Sb2SeS2 (space group Pnma, orthorhombic) / HSE06 / calculated least direct gap 0.84 eV; vs experiment: Sb2SeS2 (alloy, Pnma): band gap = 1.42 eV (film, optical transmission)